Simulation summary

Q: What does PBE0@PBE give for HfZr3O8 (No. 121)?
A: The computed energy band gap is 6.90 eV.

Task: estimate the MS2 result for NbMo (No. 221) (remark: without LO-TO splitting).
Answer: highest Γ-point phonon frequency 260 1/cm

Q: What does r2SCAN give for Pb3ZrNb2O9 (No. 65) (+2.4% biaxial strain in the (001) plane) (remark: doubtful)?
A: The E_strain is 17.34 meV per atom.

Task: estimate the PET-MAD-S 1.6+D3(BJ) (machine-learned potential) result for GaAl7P8 (No. 160) (-1% biaxial strain in the (11-20) plane).
Answer: E_strain 2.187 meV per atom and mean in-plane stress σ∥ (positive = tensile) -1.777 GPa

Q: What does GW (G0W0@PBE) give for InF3 (No. 221) (-3% biaxial strain in the (110) plane, other dimensions held)?
A: The computed minimum direct band gap is 8.318 eV.
Experimentally, unstrained InF3 (R-3c) has a band gap of 8.2 eV.

Q: What does PW91 give for RuPdNiSi6 (No. 156)?
A: The formation energy from the elements is -0.26 eV/atom.

Task: estimate the r2SCAN result for ZrVS4 (No. 187) (+1% biaxial strain in the (0001) plane).
Answer: density of electronic states g(E) within roughly 0.2 eV on either side of the Fermi level 0.180 states/eV per atom, near-EF spin polarization 37.79 % and largest atomic spin magnetic moment 1.086 μB

Q: What does LDA give for Li2S (No. 225) (remark: without LO-TO splitting)?
A: The highest Γ-point phonon frequency is 400 1/cm.
Experiment gives Li2S (Fm-3m) a highest zone-centre phonon of 373 cm⁻¹ (powder, Raman spectroscopy).

Q: What does PBE give for Sb2S2Te (No. 109) (remark: doubtful: it relaxed to a cell whose proportions differ from the given one's by over 8%)?
A: The electron effective mass is 2.33 m_e.

Task: estimate the PBEsol result for Ag4Ga4SSe7 (P3m1) (at 2 GPa).
Answer: density of electronic states g(E) within roughly 0.4 eV on either side of the Fermi level 0.516 states/eV per atom

Q: What does HSEsol give for luzonite AlGa3As4 (No. 215)?
A: The computed minimum direct band gap is 1.291 eV.
In experiments on Ga0.75Al0.25As (alloy, F-43m), the band gap is 1.81 eV (film, 300 K, direct, reflectivity).

Q: What does PBEsol give for Ca2Sb (No. 139)?
A: The crystallographic density Dx is 3.665 g/cm³, the ⟨dNN⟩ is 3.170 angstrom, the unit-cell parameter a is 4.701 angstrom, the length of lattice vector c is 16.56 angstrom and the mean first-shell distance at the Ca site is 3.306 angstrom.
In the lab, it shows a = 4.67 Å (X-ray diffraction). In the lab, Ca2Sb (I4mm) shows a density of 3.65 g/cm³ (single crystal).